DFT results

compound & space group & case & method & remark & result & measured \\
\hline
La3S4 & I-43d & - & optB88-vdW & - & bulk modulus 79 GPa & bulk modulus 74 GPa \\
bcc V & - & - & rev-vdW-DF2 & - & bulk modulus 190 GPa & bulk modulus 158 GPa \\
cubic O$_3$SrTi & Pm$\bar{3}$m & - & HSE06+D3 & the highest polar mode's & TO phonon at Γ 563 cm⁻¹ & - \\
Hf$_3$Si$_2$ & P4/mbm & - & vdW-DF2 & - & formation energy -0.53 eV per atom & - \\
ClInS$_4$Sb$_2$ & C2/m & - & HSE06+D3 & - & lattice constant a 19.506 Å; lattice constant b 3.810 Å; lattice constant c 11.265 Å; cell angle β 117.79 degrees & a = 19.877, b = 3.852, c = 11.484 Å (293 K, X-ray diffraction, on the paper's own axes) \\
HgTe & F$\bar{4}$3m & - & vdW-DF-cx & - & lattice constant a 6.538 Å & a = 6.453 Å \\
CuFeSe2 & P-42m & - & LDA & - & formation energy -0.20 eV per atom & - \\
H$_3$O$_6$RbSe$_2$ & P2$_1$2$_1$2$_1$ & - & GGA-PBEsol & - & lattice constant a 5.918 Å; lattice constant b 6.255 Å; lattice constant c 17.774 Å & a = 5.899, b = 6.243, c = 17.909 Å (diffraction, on the paper's own axes) \\
In$_2$Na$_2$S$_6$Si & Cc & at the r2SCAN geometry & HISS & - & calculated band gap 3.99 eV & band gap 3.27 eV (monoclinic) \\
I$_3$Zr & Pmmn & - & HSEsol & - & calculated band gap 0.85 eV & - \\
N$_4$Th$_3$ & R$\bar{3}$m & - & r²SCAN & - & cohesive energy 7.11 eV per atom & - \\
C$_3$Cr$_7$ & Pnma & - & MS2 & - & lattice constant a 4.479 Å; lattice constant b 6.920 Å; lattice constant c 11.932 Å & a = 4.526, b = 7.01, c = 12.142 Å (diffraction, on the paper's own axes) \\
MnP-type IrSi & Pnma & - & vdW-DF3-opt2 & - & volume 14.3 Å³ per atom & volume 13.99 Å³/atom (diffraction) \\
As$_2$Br$_3$Cd$_4$ & Pa$\bar{3}$ & - & RPBE & - & formation energy -0.52 eV per atom & - \\
Br$_6$TeTl$_2$ & P4/mnc & structure relaxed with r2SCAN+rVV10 & DD-r2SCANH with spin-orbit coupling & - & calculated least direct gap 3.13 eV & optical gap 2.06 eV (optical) \\
modified-fluorite O$_2$Ru & - & - & BLYP & - & net magnetic moment 0.00 μB per atom & - \\